DFT results

| crystal | symmetry | observed | method | result |
|---|---|---|---|---|
| GaSb2Te2Cl4 | P-1 | volume 30.49 Å³/atom (123 K, diffraction) | r2SCAN+rVV10 | volume 30 Å³/atom |
| Y3Ga5 | Cmcm | - | DFT (r2SCAN) | mean Bader basin volume (Y) 16.6 Å³; mean Bader basin volume (Ga) 23.8 Å³ |